HfSn3O8 (space group Fmm2, no. 42), at 3 GPa by GGA-PBE -> calculated lowest direct band-gap energy E_dir 2.841 eV
aluminum arsenide (AlAs), +1% biaxial strain in the (001) plane by GFN1-xTB (tight binding) -> lowest optical-branch frequency at the BZ center (negative for an imaginary mode) 331.6 1/cm
Ni3Ag2CuSn2 (space group Pmm2, no. 25) by AM05 -> DOS near E_F (about ±0.2 eV) 0.526 states/eV per atom
ordered W0.5Mo0.5O3, free-standing 2D crystal, +1.2% biaxial strain in its plane by r2SCAN meta-GGA (remark: doubtful) -> VBM depth below vacuum 8.15 eV
vanadium oxytrifluoride (VOF3) (space group P21/c, no. 14), +0.75% biaxial strain in the (010) plane by PET-OMat-S+D3(BJ) (machine-learned potential) -> atomic volume 14.0 Å³/atom; vs experimental value: unstrained VOF3 (P21/c): volume 13.02 Å³/atom (183 K, diffraction)
ordered AlP0.5As0.25Sb0.25 (space group Cm, no. 8), on the lattice of Ga4P2AsSb by r2SCAN meta-GGA -> elastic Debye temperature θ_D 425.0 K
Sn3SSe2 (space group P-3m1, no. 164), on the lattice of Pb3SSe2 by GGA-PBE (remark: doubtful) -> isotropic shear modulus μ (Hill approximation) 26.53 GPa, polycrystalline Young's modulus (Hill) 63.75 GPa, elastic stiffness constant C11 68.84 GPa, elastic stiffness constant C12 16.40 GPa, elastic stiffness constant C13 21.74 GPa, elastic stiffness constant C33 62.71 GPa
ordered Mg0.75Zn0.25O (space group R-3m, no. 166) by GGA-PBE -> calculated lowest direct band-gap energy E_dir 3.143 eV
LaZn3Si2 (space group P6/mmm, no. 191) by GGA-PBEsol -> formation energy -0.22 eV/atom
Rb2N2O3S3 (space group Pm, no. 6) by RPBE (remark: doubtful: it includes the strain energy of another functional's geometry) -> formation energy -0.34 eV/atom
B3 magnesium oxide by GGA-PBEsol -> atomic volume 12.0 Å³/atom; vs experimental value: MgO (Fm-3m): volume 9.28 Å³/atom (77 K, diffraction)
NiAs-type AuSn by GGA-PBEsol -> DOS near E_F (about ±0.2 eV) 0.317 states/eV per atom, average Fermi velocity 11.41 10⁵ m/s, ħω_p (directional average) 7.374 eV, ab-plane unscreened plasma frequency 7.592 eV, c-axis Drude plasma frequency 6.916 eV, orientationally averaged ρλ figure of merit 10.90 10⁻¹⁶ Ω m²
Nb3ZrN4 (space group Pm-3m) by revPBE (remark: doubtful) -> DOS near E_F (about ±0.2 eV) 0.486 states/eV per atom
zinc germanium nitride (ZnGeN2) (space group Pna21, no. 33), on the lattice of ZnSiN2 by GGA-PBEsol -> static dielectric constant κ 9.1
NbWSSe3 (space group P3m1, no. 156), -2% biaxial strain in the (0001) plane by GGA-PBE -> DOS near E_F (about ±0.2 eV) 0.495 states/eV per atom
orthorhombic tridymite (silica) (space group C2221, no. 20), +2% uniaxial strain along [010], other dimensions held by DFT-LDA -> E_strained − E_unstrained 1.409 meV per atom, uniaxial normal stress (compression negative) 1.737 GPa
InAlB2N4 (space group P3m1) by GGA-PBEsol -> isotropic shear modulus μ (Hill approximation) 75.03 GPa, polycrystalline Young's modulus (Hill) 201.7 GPa, elastic stiffness constant C11 282.7 GPa, elastic stiffness constant C12 187.5 GPa, elastic stiffness constant C13 110.2 GPa
TiMn4Al8 (space group I4/mmm, no. 139), +4.5% shear strain between [110] and [001] by GGA-PBE -> calculated bandgap energy 0.00 eV
Rb6FeNiO5 (space group Cm, no. 8) by PBE+U -> formation energy -1.34 eV/atom
VSSe (space group P-3m1, no. 164), on the lattice of TiSSe by vdW-DF-cx -> DOS at the Fermi level 0.521 states/eV per atom, spin polarisation in the vicinity of the Fermi level -50.28 %, largest on-site spin moment 0.794 μ_B
TaNbO5 (space group P1, no. 1), P1 order with 67% unlike pairs by GGA-PBE -> unit-cell edge length a 5.530 Å, b lattice parameter 6.785 Å, c-axis length 8.673 Å
GaAlBN3 (space group P3m1) by HSEsol -> calculated bandgap energy 4.04 eV
In6PAs5 (space group Cm, no. 8) by GFN1-xTB (tight binding) (remark: without LO-TO splitting) -> ω_max(Γ) 326 1/cm
InBPSb (space group R3m, no. 160), at 3 GPa by optB88-vdW -> bulk modulus B_0 81 GPa
ordered W0.75Mo0.25S2 (space group P-6m2, no. 187), +2.25% biaxial strain in the (0001) plane by PBE+D3(BJ) -> atomic volume 18.0 Å³/atom
PtAuSn6Bi2 (space group C2, no. 5) by MACE-MPA-0 (machine-learned potential) -> atomic volume 26.6 Å³/atom
Na6SbBi (space group P-6m2, no. 187) by revPBE (remark: doubtful: it includes the strain energy of another functional's geometry) -> formation energy -0.40 eV/atom
InSc2N3 (space group P-3m1, no. 164), -0.8% biaxial strain in the (0001) plane by GGA-PBE -> E_strained − E_unstrained 2.369 meV per atom, average in-plane normal stress (+ tensile, − compressive) -3.624 GPa
thallium iodide (TlI) (space group F-43m, no. 216) by GGA-PBE -> atomic volume 62.6 Å³/atom; vs experimental value: TlI (Pm-3m): volume 36.99 Å³/atom (diffraction)
VTaO4 (space group I-4m2, no. 119), -3% biaxial strain in the (110) plane by GGA-PBEsol -> DOS near E_F (about ±0.2 eV) 0.547 states/eV per atom, spin polarisation in the vicinity of the Fermi level 91.36 %, largest on-site spin moment 1.720 μ_B, E_strained − E_unstrained 12.65 meV per atom, average in-plane normal stress (+ tensile, − compressive) -5.071 GPa
La2Pd2ZnSn (space group Pc, no. 7) by r2SCAN meta-GGA -> DOS near E_F (about ±0.4 eV) 0.616 states/eV per atom
ordered Hg0.5Zn0.5S (space group P3m1, no. 156) by HSE03 -> calculated lowest direct band-gap energy E_dir 1.177 eV